Simulation summary

Within Boltzmann equation in PET-MAD, on a structure that the potential relaxed and DFT didn't, Cu$_{4}$K$_{2}$O$_{3}$ (space group No. 119) (temperature: 300, grain: 20) is found to have an average phonon thermal conductivity at 300 K from Boltzmann transport with an ML potential of 0.83 W/m·K, a lattice thermal conductivity along the most conductive direction at 300 K from the Boltzmann transport equation with a machine-learned potential of 1.12 W/m·K, a lattice thermal conductivity along the least conductive direction at 300 K (BTE, machine-learned potential) of 0.69 W/m·K, a κ$_{ph}$ anisotropy ratio (max/min, 300 K, MLFF + BTE) of 1.63, an orientation-averaged phonon thermal conductivity at 300 K excluding phonon-isotope scattering (BTE with MLIP force constants) of 0.84 W/m·K and an average phonon linewidth as a percentage of frequency at 300 K from a BTE calculation with a machine learning potential (MLP) of 3.00 %.

OsS$_{2}$ (space group No. 205) (temperature: 300) was studied in Boltzmann equation in PET-MAD, on a structure that the potential relaxed and DFT didn't, where its average phonon thermal conductivity at 300 K from Boltzmann transport with an ML potential equals 31.65 W/m·K, its lattice thermal conductivity along the most conductive direction at 300 K from the Boltzmann transport equation with a machine-learned potential equals 31.65 W/m·K, its lattice thermal conductivity along the least conductive direction at 300 K (BTE, machine-learned potential) equals 31.65 W/m·K, its κ$_{ph}$ anisotropy ratio (max/min, 300 K, MLFF + BTE) equals 1.00, its orientation-averaged phonon thermal conductivity at 300 K excluding phonon-isotope scattering (BTE with MLIP force constants) equals 33.17 W/m·K and its average phonon linewidth as a percentage of frequency at 300 K from a BTE calculation with a machine learning potential (MLP) equals 0.51 %.

HfPbO$_{4}$ (space group No. 65) (temperature: 300, grain: 20) was studied in Boltzmann equation in PET-MAD, on a structure that the potential relaxed and DFT didn't, where its average phonon thermal conductivity at 300 K from Boltzmann transport with an ML potential equals 19.35 W/m·K, its lattice thermal conductivity along the most conductive direction at 300 K from the Boltzmann transport equation with a machine-learned potential equals 24.72 W/m·K, its lattice thermal conductivity along the least conductive direction at 300 K (BTE, machine-learned potential) equals 15.26 W/m·K, its κ$_{ph}$ anisotropy ratio (max/min, 300 K, MLFF + BTE) equals 1.62, its orientation-averaged phonon thermal conductivity at 300 K excluding phonon-isotope scattering (BTE with MLIP force constants) equals 19.43 W/m·K and its average phonon linewidth as a percentage of frequency at 300 K from a BTE calculation with a machine learning potential (MLP) equals 1.60 %.

ZnMg$_{2}$As$_{2}$ (space group No. 142) (temperature: 300) was studied in Boltzmann equation in PET-MAD, on a structure that the potential relaxed and DFT didn't, where its average phonon thermal conductivity at 300 K from Boltzmann transport with an ML potential equals 0.92 W/m·K, its lattice thermal conductivity along the most conductive direction at 300 K from the Boltzmann transport equation with a machine-learned potential equals 0.98 W/m·K, its lattice thermal conductivity along the least conductive direction at 300 K (BTE, machine-learned potential) equals 0.80 W/m·K, its κ$_{ph}$ anisotropy ratio (max/min, 300 K, MLFF + BTE) equals 1.22, its orientation-averaged phonon thermal conductivity at 300 K excluding phonon-isotope scattering (BTE with MLIP force constants) equals 0.92 W/m·K and its average phonon linewidth as a percentage of frequency at 300 K from a BTE calculation with a machine learning potential (MLP) equals 3.88 %.

Within Boltzmann equation in PET-MAD, on a structure that the potential relaxed and DFT didn't, MgAs$_{2}$ (space group No. 98) (temperature: 300) is found to have an average phonon thermal conductivity at 300 K from Boltzmann transport with an ML potential of 6.93 W/m·K, a lattice thermal conductivity along the most conductive direction at 300 K from the Boltzmann transport equation with a machine-learned potential of 9.19 W/m·K, a lattice thermal conductivity along the least conductive direction at 300 K (BTE, machine-learned potential) of 5.79 W/m·K, a κ$_{ph}$ anisotropy ratio (max/min, 300 K, MLFF + BTE) of 1.59, an orientation-averaged phonon thermal conductivity at 300 K excluding phonon-isotope scattering (BTE with MLIP force constants) of 7.00 W/m·K and an average phonon linewidth as a percentage of frequency at 300 K from a BTE calculation with a machine learning potential (MLP) of 0.81 %.

Sc$_{2}$Lu$_{2}$Ba$_{3}$O$_{9}$ (space group No. 148) (temperature: 300) was studied in Boltzmann equation in PET-MAD, on a structure that the potential relaxed and DFT didn't, where its average phonon thermal conductivity at 300 K from Boltzmann transport with an ML potential equals 2.17 W/m·K, its lattice thermal conductivity along the most conductive direction at 300 K from the Boltzmann transport equation with a machine-learned potential equals 2.49 W/m·K, its lattice thermal conductivity along the least conductive direction at 300 K (BTE, machine-learned potential) equals 2.01 W/m·K, its κ$_{ph}$ anisotropy ratio (max/min, 300 K, MLFF + BTE) equals 1.24, its orientation-averaged phonon thermal conductivity at 300 K excluding phonon-isotope scattering (BTE with MLIP force constants) equals 2.18 W/m·K and its average phonon linewidth as a percentage of frequency at 300 K from a BTE calculation with a machine learning potential (MLP) equals 3.71 %.

SnAl$_{2}$GaLiAs$_{4}$ (space group No. 160) (temperature: 300) was studied in Boltzmann equation in PET-MAD, on a structure that the potential relaxed and DFT didn't, where its average phonon thermal conductivity at 300 K from Boltzmann transport with an ML potential equals 10.64 W/m·K, its lattice thermal conductivity along the most conductive direction at 300 K from the Boltzmann transport equation with a machine-learned potential equals 15.02 W/m·K, its lattice thermal conductivity along the least conductive direction at 300 K (BTE, machine-learned potential) equals 1.88 W/m·K, its κ$_{ph}$ anisotropy ratio (max/min, 300 K, MLFF + BTE) equals 7.98, its orientation-averaged phonon thermal conductivity at 300 K excluding phonon-isotope scattering (BTE with MLIP force constants) equals 10.89 W/m·K and its average phonon linewidth as a percentage of frequency at 300 K from a BTE calculation with a machine learning potential (MLP) equals 1.05 %.

Within Boltzmann equation in PET-MAD, on a structure that the potential relaxed and DFT didn't, Y$_{3}$SbO$_{3}$ (space group No. 15) (temperature: 300) is found to have an average phonon thermal conductivity at 300 K from Boltzmann transport with an ML potential of 3.09 W/m·K, a lattice thermal conductivity along the most conductive direction at 300 K from the Boltzmann transport equation with a machine-learned potential of 4.31 W/m·K, a lattice thermal conductivity along the least conductive direction at 300 K (BTE, machine-learned potential) of 1.42 W/m·K, a κ$_{ph}$ anisotropy ratio (max/min, 300 K, MLFF + BTE) of 3.03, an orientation-averaged phonon thermal conductivity at 300 K excluding phonon-isotope scattering (BTE with MLIP force constants) of 3.10 W/m·K and an average phonon linewidth as a percentage of frequency at 300 K from a BTE calculation with a machine learning potential (MLP) of 1.56 %.

SnMg$_{3}$As$_{2}$Se$_{2}$ (space group No. 115) (temperature: 300) was studied in Boltzmann equation in PET-MAD, on a structure that the potential relaxed and DFT didn't, where its average phonon thermal conductivity at 300 K from Boltzmann transport with an ML potential equals 14.83 W/m·K, its lattice thermal conductivity along the most conductive direction at 300 K from the Boltzmann transport equation with a machine-learned potential equals 17.32 W/m·K, its lattice thermal conductivity along the least conductive direction at 300 K (BTE, machine-learned potential) equals 9.86 W/m·K, its κ$_{ph}$ anisotropy ratio (max/min, 300 K, MLFF + BTE) equals 1.76, its orientation-averaged phonon thermal conductivity at 300 K excluding phonon-isotope scattering (BTE with MLIP force constants) equals 15.73 W/m·K and its average phonon linewidth as a percentage of frequency at 300 K from a BTE calculation with a machine learning potential (MLP) equals 0.62 %.

TiPt$_{3}$O$_{8}$ (space group No. 186) (temperature: 300, grain: 50) was studied in Boltzmann equation in PET-MAD, on a structure that the potential relaxed and DFT didn't, where its average phonon thermal conductivity at 300 K from Boltzmann transport with an ML potential equals 25.88 W/m·K, its lattice thermal conductivity along the most conductive direction at 300 K from the Boltzmann transport equation with a machine-learned potential equals 31.31 W/m·K, its lattice thermal conductivity along the least conductive direction at 300 K (BTE, machine-learned potential) equals 15.02 W/m·K, its κ$_{ph}$ anisotropy ratio (max/min, 300 K, MLFF + BTE) equals 2.08, its orientation-averaged phonon thermal conductivity at 300 K excluding phonon-isotope scattering (BTE with MLIP force constants) equals 26.28 W/m·K and its average phonon linewidth as a percentage of frequency at 300 K from a BTE calculation with a machine learning potential (MLP) equals 0.71 %.

Within Boltzmann equation in PET-MAD, on a structure that the potential relaxed and DFT didn't, Be$_{2}$LiBO$_{4}$ (space group No. 121) (temperature: 300) is found to have an average phonon thermal conductivity at 300 K from Boltzmann transport with an ML potential of 90.92 W/m·K, a lattice thermal conductivity along the most conductive direction at 300 K from the Boltzmann transport equation with a machine-learned potential of 92.05 W/m·K, a lattice thermal conductivity along the least conductive direction at 300 K (BTE, machine-learned potential) of 90.36 W/m·K, a κ$_{ph}$ anisotropy ratio (max/min, 300 K, MLFF + BTE) of 1.02, an orientation-averaged phonon thermal conductivity at 300 K excluding phonon-isotope scattering (BTE with MLIP force constants) of 95.90 W/m·K and an average phonon linewidth as a percentage of frequency at 300 K from a BTE calculation with a machine learning potential (MLP) of 0.29 %.

TaAlO$_{4}$ (space group No. 12) (temperature: 300) was studied in Boltzmann equation in PET-MAD, on a structure that the potential relaxed and DFT didn't, where its average phonon thermal conductivity at 300 K from Boltzmann transport with an ML potential equals 16.01 W/m·K, its lattice thermal conductivity along the most conductive direction at 300 K from the Boltzmann transport equation with a machine-learned potential equals 21.44 W/m·K, its lattice thermal conductivity along the least conductive direction at 300 K (BTE, machine-learned potential) equals 12.95 W/m·K, its κ$_{ph}$ anisotropy ratio (max/min, 300 K, MLFF + BTE) equals 1.66, its orientation-averaged phonon thermal conductivity at 300 K excluding phonon-isotope scattering (BTE with MLIP force constants) equals 16.01 W/m·K and its average phonon linewidth as a percentage of frequency at 300 K from a BTE calculation with a machine learning potential (MLP) equals 1.47 %. When TaAlO4 (C2/m) is measured, the thermal conductivity is 3.9 W/(m K) (polycrystal, 94.5% dense, 298 K, laser flash with DSC heat capacity).

Within Boltzmann equation in PET-MAD, on a structure that the potential relaxed and DFT didn't, LiScF4 (space group P2/c) (temperature: 300) is found to have an average phonon thermal conductivity at 300 K from Boltzmann transport with an ML potential of 2.53 W/m·K, a lattice thermal conductivity along the most conductive direction at 300 K from the Boltzmann transport equation with a machine-learned potential of 2.82 W/m·K, a lattice thermal conductivity along the least conductive direction at 300 K (BTE, machine-learned potential) of 2.37 W/m·K, a κ$_{ph}$ anisotropy ratio (max/min, 300 K, MLFF + BTE) of 1.19, an orientation-averaged phonon thermal conductivity at 300 K excluding phonon-isotope scattering (BTE with MLIP force constants) of 2.53 W/m·K and an average phonon linewidth as a percentage of frequency at 300 K from a BTE calculation with a machine learning potential (MLP) of 6.00 %.

Within Boltzmann equation in PET-MAD, on a structure that the potential relaxed and DFT didn't, Pd$_{2}$Be$_{5}$MgTe$_{8}$ (space group No. 115) (temperature: 300) is found to have an average phonon thermal conductivity at 300 K from Boltzmann transport with an ML potential of 10.00 W/m·K, a lattice thermal conductivity along the most conductive direction at 300 K from the Boltzmann transport equation with a machine-learned potential of 13.58 W/m·K, a lattice thermal conductivity along the least conductive direction at 300 K (BTE, machine-learned potential) of 2.84 W/m·K, a κ$_{ph}$ anisotropy ratio (max/min, 300 K, MLFF + BTE) of 4.79, an orientation-averaged phonon thermal conductivity at 300 K excluding phonon-isotope scattering (BTE with MLIP force constants) of 11.13 W/m·K and an average phonon linewidth as a percentage of frequency at 300 K from a BTE calculation with a machine learning potential (MLP) of 0.59 %.

Ta$_{2}$Sn$_{2}$O$_{9}$ (space group No. 15) (temperature: 300, grain: 20) was studied in Boltzmann equation in PET-MAD, on a structure that the potential relaxed and DFT didn't, where its average phonon thermal conductivity at 300 K from Boltzmann transport with an ML potential equals 10.76 W/m·K, its orientation-averaged phonon thermal conductivity at 300 K excluding phonon-isotope scattering (BTE with MLIP force constants) equals 10.85 W/m·K, its average phonon linewidth as a percentage of frequency at 300 K from a BTE calculation with a machine learning potential (MLP) equals 1.10 %, its κ$_{C}$/(κ$_{P}$ + κ$_{C}$) at 300 K (phonon BTE, ML potential) equals 4.00 %, its 4-phonon scattering normalised by total scattering for heat-transporting modes at 300 K (phonon Boltzmann equation, MLFF) equals 4.0 % and its phonon MFP at 50% of cumulative κ$_{L}$ at 300 K from the Boltzmann transport equation with an MLIP equals 51.4 nm.

Sr$_{3}$B$_{2}$O$_{6}$ (space group No. 167) (temperature: 300) was studied in Boltzmann equation in PET-MAD, on a structure that the potential relaxed and DFT didn't, where its average phonon thermal conductivity at 300 K from Boltzmann transport with an ML potential equals 1.15 W/m·K, its lattice thermal conductivity along the most conductive direction at 300 K from the Boltzmann transport equation with a machine-learned potential equals 1.21 W/m·K, its lattice thermal conductivity along the least conductive direction at 300 K (BTE, machine-learned potential) equals 1.02 W/m·K, its κ$_{ph}$ anisotropy ratio (max/min, 300 K, MLFF + BTE) equals 1.19, its orientation-averaged phonon thermal conductivity at 300 K excluding phonon-isotope scattering (BTE with MLIP force constants) equals 1.20 W/m·K and its average phonon linewidth as a percentage of frequency at 300 K from a BTE calculation with a machine learning potential (MLP) equals 6.02 %.

CuTaSe2 (space group P63mc) (temperature: 300) was studied in Boltzmann equation in PET-MAD, on a structure that the potential relaxed and DFT didn't, where its average phonon thermal conductivity at 300 K from Boltzmann transport with an ML potential equals 3.87 W/m·K, its lattice thermal conductivity along the most conductive direction at 300 K from the Boltzmann transport equation with a machine-learned potential equals 4.51 W/m·K, its lattice thermal conductivity along the least conductive direction at 300 K (BTE, machine-learned potential) equals 2.59 W/m·K, its κ$_{ph}$ anisotropy ratio (max/min, 300 K, MLFF + BTE) equals 1.74, its orientation-averaged phonon thermal conductivity at 300 K excluding phonon-isotope scattering (BTE with MLIP force constants) equals 3.89 W/m·K and its average phonon linewidth as a percentage of frequency at 300 K from a BTE calculation with a machine learning potential (MLP) equals 3.14 %.

Within Boltzmann equation in PET-MAD, on a structure that the potential relaxed and DFT didn't, LaSb$_{3}$O$_{6}$ (space group No. 212) (temperature: 300) is found to have an average phonon thermal conductivity at 300 K from Boltzmann transport with an ML potential of 1.04 W/m·K, a lattice thermal conductivity along the most conductive direction at 300 K from the Boltzmann transport equation with a machine-learned potential of 1.04 W/m·K, a lattice thermal conductivity along the least conductive direction at 300 K (BTE, machine-learned potential) of 1.04 W/m·K, a κ$_{ph}$ anisotropy ratio (max/min, 300 K, MLFF + BTE) of 1.00, an orientation-averaged phonon thermal conductivity at 300 K excluding phonon-isotope scattering (BTE with MLIP force constants) of 1.04 W/m·K and an average phonon linewidth as a percentage of frequency at 300 K from a BTE calculation with a machine learning potential (MLP) of 3.19 %.

Within Boltzmann equation in PET-MAD, on a structure that the potential relaxed and DFT didn't, Y$_{2}$Si$_{2}$O$_{7}$ (space group No. 14) (temperature: 300) is found to have an average phonon thermal conductivity at 300 K from Boltzmann transport with an ML potential of 6.00 W/m·K, a lattice thermal conductivity along the most conductive direction at 300 K from the Boltzmann transport equation with a machine-learned potential of 6.84 W/m·K, a lattice thermal conductivity along the least conductive direction at 300 K (BTE, machine-learned potential) of 5.51 W/m·K, a κ$_{ph}$ anisotropy ratio (max/min, 300 K, MLFF + BTE) of 1.24, an orientation-averaged phonon thermal conductivity at 300 K excluding phonon-isotope scattering (BTE with MLIP force constants) of 6.00 W/m·K and an average phonon linewidth as a percentage of frequency at 300 K from a BTE calculation with a machine learning potential (MLP) of 1.72 %. In experiments on Y2Si2O7 (C2/m), the thermal conductivity is 5.4 W/(m K) (295 K).

Within Boltzmann equation in PET-MAD, on a structure that the potential relaxed and DFT didn't, IrTeSe (space group No. 62) (temperature: 300) is found to have an average phonon thermal conductivity at 300 K from Boltzmann transport with an ML potential of 14.66 W/m·K, a lattice thermal conductivity along the most conductive direction at 300 K from the Boltzmann transport equation with a machine-learned potential of 25.51 W/m·K, a lattice thermal conductivity along the least conductive direction at 300 K (BTE, machine-learned potential) of 8.33 W/m·K, a κ$_{ph}$ anisotropy ratio (max/min, 300 K, MLFF + BTE) of 3.06, an orientation-averaged phonon thermal conductivity at 300 K excluding phonon-isotope scattering (BTE with MLIP force constants) of 15.07 W/m·K and an average phonon linewidth as a percentage of frequency at 300 K from a BTE calculation with a machine learning potential (MLP) of 0.30 %.

Within Boltzmann equation in PET-MAD, on a structure that the potential relaxed and DFT didn't, Sn$_{18}$Ge$_{5}$ (space group No. 217) (temperature: 300) is found to have an average phonon thermal conductivity at 300 K from Boltzmann transport with an ML potential of 4.79 W/m·K, a lattice thermal conductivity along the most conductive direction at 300 K from the Boltzmann transport equation with a machine-learned potential of 4.79 W/m·K, a lattice thermal conductivity along the least conductive direction at 300 K (BTE, machine-learned potential) of 4.79 W/m·K, a κ$_{ph}$ anisotropy ratio (max/min, 300 K, MLFF + BTE) of 1.00, an orientation-averaged phonon thermal conductivity at 300 K excluding phonon-isotope scattering (BTE with MLIP force constants) of 4.85 W/m·K and an average phonon linewidth as a percentage of frequency at 300 K from a BTE calculation with a machine learning potential (MLP) of 1.11 %.

TlLaIn12Te20 (space group C2) (temperature: 300) was studied in Boltzmann equation in PET-MAD, on a structure that the potential relaxed and DFT didn't, where its average phonon thermal conductivity at 300 K from Boltzmann transport with an ML potential equals 0.34 W/m·K, its lattice thermal conductivity along the most conductive direction at 300 K from the Boltzmann transport equation with a machine-learned potential equals 0.45 W/m·K, its lattice thermal conductivity along the least conductive direction at 300 K (BTE, machine-learned potential) equals 0.25 W/m·K, its κ$_{ph}$ anisotropy ratio (max/min, 300 K, MLFF + BTE) equals 1.82, its orientation-averaged phonon thermal conductivity at 300 K excluding phonon-isotope scattering (BTE with MLIP force constants) equals 0.34 W/m·K and its average phonon linewidth as a percentage of frequency at 300 K from a BTE calculation with a machine learning potential (MLP) equals 2.44 %.

WTa$_{2}$EuSe$_{3}$S$_{3}$ (space group No. 189) (temperature: 300) was studied in Boltzmann equation in PET-OMat, on a structure that the potential relaxed and DFT didn't, where its average phonon thermal conductivity at 300 K from Boltzmann transport with an ML potential equals 5.72 W/m·K, its lattice thermal conductivity along the most conductive direction at 300 K from the Boltzmann transport equation with a machine-learned potential equals 7.63 W/m·K, its lattice thermal conductivity along the least conductive direction at 300 K (BTE, machine-learned potential) equals 1.92 W/m·K, its κ$_{ph}$ anisotropy ratio (max/min, 300 K, MLFF + BTE) equals 3.98, its orientation-averaged phonon thermal conductivity at 300 K excluding phonon-isotope scattering (BTE with MLIP force constants) equals 5.91 W/m·K and its average phonon linewidth as a percentage of frequency at 300 K from a BTE calculation with a machine learning potential (MLP) equals 0.56 %.

Ni$_{2}$PO$_{4}$F (space group No. 9) (temperature: 300) was studied in Boltzmann equation in PET-OMat, on a structure that the potential relaxed and DFT didn't, where its average phonon thermal conductivity at 300 K from Boltzmann transport with an ML potential equals 3.23 W/m·K, its orientation-averaged phonon thermal conductivity at 300 K excluding phonon-isotope scattering (BTE with MLIP force constants) equals 3.24 W/m·K, its average phonon linewidth as a percentage of frequency at 300 K from a BTE calculation with a machine learning potential (MLP) equals 2.30 %, its κ$_{C}$/(κ$_{P}$ + κ$_{C}$) at 300 K (phonon BTE, ML potential) equals 16.71 %, its 4-phonon scattering normalised by total scattering for heat-transporting modes at 300 K (phonon Boltzmann equation, MLFF) equals 6.8 % and its phonon MFP at 50% of cumulative κ$_{L}$ at 300 K from the Boltzmann transport equation with an MLIP equals 24.9 nm.

VCuO$_{2}$ (space group No. 166) (temperature: 300) was studied in Boltzmann equation in PET-OMat, on a structure that the potential relaxed and DFT didn't, where its average phonon thermal conductivity at 300 K from Boltzmann transport with an ML potential equals 16.45 W/m·K, its lattice thermal conductivity along the most conductive direction at 300 K from the Boltzmann transport equation with a machine-learned potential equals 23.08 W/m·K, its lattice thermal conductivity along the least conductive direction at 300 K (BTE, machine-learned potential) equals 13.13 W/m·K, its κ$_{ph}$ anisotropy ratio (max/min, 300 K, MLFF + BTE) equals 1.76, its orientation-averaged phonon thermal conductivity at 300 K excluding phonon-isotope scattering (BTE with MLIP force constants) equals 16.57 W/m·K and its average phonon linewidth as a percentage of frequency at 300 K from a BTE calculation with a machine learning potential (MLP) equals 5.66 %.

Within Boltzmann equation in PET-MAD, on a structure that the potential relaxed and DFT didn't, CuBe2GaTe4 (space group I-42m) (temperature: 300) is found to have an average phonon thermal conductivity at 300 K from Boltzmann transport with an ML potential of 17.93 W/m·K, a lattice thermal conductivity along the most conductive direction at 300 K from the Boltzmann transport equation with a machine-learned potential of 18.93 W/m·K, a lattice thermal conductivity along the least conductive direction at 300 K (BTE, machine-learned potential) of 15.94 W/m·K, a κ$_{ph}$ anisotropy ratio (max/min, 300 K, MLFF + BTE) of 1.19, an orientation-averaged phonon thermal conductivity at 300 K excluding phonon-isotope scattering (BTE with MLIP force constants) of 18.85 W/m·K and an average phonon linewidth as a percentage of frequency at 300 K from a BTE calculation with a machine learning potential (MLP) of 1.09 %.

Within Boltzmann equation in PET-MAD, on a structure that the potential relaxed and DFT didn't, AlMgAsSe (space group No. 25) (temperature: 300) is found to have an average phonon thermal conductivity at 300 K from Boltzmann transport with an ML potential of 16.53 W/m·K, a lattice thermal conductivity along the most conductive direction at 300 K from the Boltzmann transport equation with a machine-learned potential of 23.20 W/m·K, a lattice thermal conductivity along the least conductive direction at 300 K (BTE, machine-learned potential) of 12.11 W/m·K, a κ$_{ph}$ anisotropy ratio (max/min, 300 K, MLFF + BTE) of 1.92, an orientation-averaged phonon thermal conductivity at 300 K excluding phonon-isotope scattering (BTE with MLIP force constants) of 17.47 W/m·K and an average phonon linewidth as a percentage of frequency at 300 K from a BTE calculation with a machine learning potential (MLP) of 0.48 %.

MgBi$_{2}$O$_{6}$ (space group No. 150) (temperature: 300, grain: 50) was studied in Boltzmann equation in PET-MAD, on a structure that the potential relaxed and DFT didn't, where its average phonon thermal conductivity at 300 K from Boltzmann transport with an ML potential equals 3.82 W/m·K, its lattice thermal conductivity along the most conductive direction at 300 K from the Boltzmann transport equation with a machine-learned potential equals 3.83 W/m·K, its lattice thermal conductivity along the least conductive direction at 300 K (BTE, machine-learned potential) equals 3.79 W/m·K, its κ$_{ph}$ anisotropy ratio (max/min, 300 K, MLFF + BTE) equals 1.01, its orientation-averaged phonon thermal conductivity at 300 K excluding phonon-isotope scattering (BTE with MLIP force constants) equals 3.82 W/m·K and its average phonon linewidth as a percentage of frequency at 300 K from a BTE calculation with a machine learning potential (MLP) equals 1.81 %.

TlNaS (space group No. 62) (temperature: 300) was studied in Boltzmann equation in PET-MAD, on a structure that the potential relaxed and DFT didn't, where its average phonon thermal conductivity at 300 K from Boltzmann transport with an ML potential equals 0.81 W/m·K, its lattice thermal conductivity along the most conductive direction at 300 K from the Boltzmann transport equation with a machine-learned potential equals 0.83 W/m·K, its lattice thermal conductivity along the least conductive direction at 300 K (BTE, machine-learned potential) equals 0.76 W/m·K, its κ$_{ph}$ anisotropy ratio (max/min, 300 K, MLFF + BTE) equals 1.09, its orientation-averaged phonon thermal conductivity at 300 K excluding phonon-isotope scattering (BTE with MLIP force constants) equals 0.81 W/m·K and its average phonon linewidth as a percentage of frequency at 300 K from a BTE calculation with a machine learning potential (MLP) equals 7.46 %.

Re$_{4}$TlRb$_{3}$Se$_{10}$ (space group No. 146) (temperature: 300) was studied in Boltzmann equation in PET-MAD, on a structure that the potential relaxed and DFT didn't, where its average phonon thermal conductivity at 300 K from Boltzmann transport with an ML potential equals 0.23 W/m·K, its lattice thermal conductivity along the most conductive direction at 300 K from the Boltzmann transport equation with a machine-learned potential equals 0.23 W/m·K, its lattice thermal conductivity along the least conductive direction at 300 K (BTE, machine-learned potential) equals 0.23 W/m·K, its κ$_{ph}$ anisotropy ratio (max/min, 300 K, MLFF + BTE) equals 1.01, its orientation-averaged phonon thermal conductivity at 300 K excluding phonon-isotope scattering (BTE with MLIP force constants) equals 0.23 W/m·K and its average phonon linewidth as a percentage of frequency at 300 K from a BTE calculation with a machine learning potential (MLP) equals 4.50 %.

Sc$_{2}$O$_{3}$ (space group No. 206) (temperature: 300) was studied in Boltzmann equation in PET-MAD, on a structure that the potential relaxed and DFT didn't, where its average phonon thermal conductivity at 300 K from Boltzmann transport with an ML potential equals 12.74 W/m·K, its lattice thermal conductivity along the most conductive direction at 300 K from the Boltzmann transport equation with a machine-learned potential equals 12.74 W/m·K, its lattice thermal conductivity along the least conductive direction at 300 K (BTE, machine-learned potential) equals 12.74 W/m·K, its κ$_{ph}$ anisotropy ratio (max/min, 300 K, MLFF + BTE) equals 1.00, its orientation-averaged phonon thermal conductivity at 300 K excluding phonon-isotope scattering (BTE with MLIP force constants) equals 12.74 W/m·K and its average phonon linewidth as a percentage of frequency at 300 K from a BTE calculation with a machine learning potential (MLP) equals 1.30 %. When it is measured, the thermal conductivity is 16.5 W/(m K) (single crystal).

LuBN$_{2}$ (space group No. 167) (temperature: 300) was studied in Boltzmann equation in PET-MAD, on a structure that the potential relaxed and DFT didn't, where its average phonon thermal conductivity at 300 K from Boltzmann transport with an ML potential equals 4.68 W/m·K, its lattice thermal conductivity along the most conductive direction at 300 K from the Boltzmann transport equation with a machine-learned potential equals 5.43 W/m·K, its lattice thermal conductivity along the least conductive direction at 300 K (BTE, machine-learned potential) equals 4.30 W/m·K, its κ$_{ph}$ anisotropy ratio (max/min, 300 K, MLFF + BTE) equals 1.26, its orientation-averaged phonon thermal conductivity at 300 K excluding phonon-isotope scattering (BTE with MLIP force constants) equals 4.73 W/m·K and its average phonon linewidth as a percentage of frequency at 300 K from a BTE calculation with a machine learning potential (MLP) equals 1.61 %.